Formula, Symmetry, Theory, Remark, Result, experiment
NiCN2, R-3m, r²SCAN+rVV10, -, largest atomic moment 1.49 μB; magnetisation 0.00 T; lead of parallel spins over the best other order -122 meV per magnetic atom, -
TiV6Mo3, P2_1/m, DFT (r2SCAN), -, largest atomic moment 0.89 μB; magnetisation 0.00 T; size of the spin polarisation at Fermi level 0.00 %; lead of parallel spins over the best other order -13 meV per magnetic atom, -
low-temperature trivanadium pentoxide, -, hybrid DFT (HSE06), -, largest atomic moment 1.53 μB; magnetisation 0.43 T; lead of parallel spins over the best other order -3 meV per magnetic atom, "ordered moment = 1.28 μB (for V, the largest among four V sites, at 1.5 K, by neutron diffraction, on a powder)"
Ne63Ag, Fm-3m, rev-vdW-DF2, the magnetic order is undecided, largest atomic moment 0.51 μB; magnetisation 0.01 T, -
GdTiO3, Pnma, DFT (r2SCAN), -, largest atomic moment 6.80 μB; magnetisation 1.19 T; lead of parallel spins over the best other order -39 meV per magnetic atom, "saturation moment per atom = 1.2 μB (single crystal, magnetometry)"
Ni5Pt2, Cmmm, DFT (r2SCAN), -, largest atomic moment 0.94 μB; magnetisation 0.69 T; size of the spin polarisation at Fermi level 78 %; lead of parallel spins over the best other order 19 meV per magnetic atom, -
MgVO3, Cmcm, hybrid DFT (HSE06), the magnetic order is undecided, largest atomic moment 0.71 μB; magnetisation 0.00 T; lead of parallel spins over the best other order -1 meV per magnetic atom, -
Na2Ba6Ni, Fm-3m, DFT (r2SCAN), -, largest atomic moment 0.16 μB; magnetisation 0.02 T; size of the spin polarisation at Fermi level 10 %, -
CuAl7Ru8O32, P-1, DFT (r2SCAN), the magnetic order is undecided, largest atomic moment 1.40 μB; magnetisation 0.00 T, -
Ti4AlBi2, I4/mcm, DFT (r2SCAN), -, largest atomic moment 0.73 μB; magnetisation 0.31 T; size of the spin polarisation at Fermi level 18 %; lead of parallel spins over the best other order 8 meV per magnetic atom, -
SrMnP2O7 (strontium manganese pyrophosphate), P2_1/c, r²SCAN+U, -, largest atomic moment 4.17 μB; magnetisation 0.00 T; lead of parallel spins over the best other order -1 meV per magnetic atom, -
Ag8Pt(BC4N4)7(CN)4, P1, DFT (r2SCAN), the magnetic order is undecided, largest atomic moment 0.30 μB; magnetisation 0.01 T; lead of parallel spins over the best other order 0.0 meV per magnetic atom, -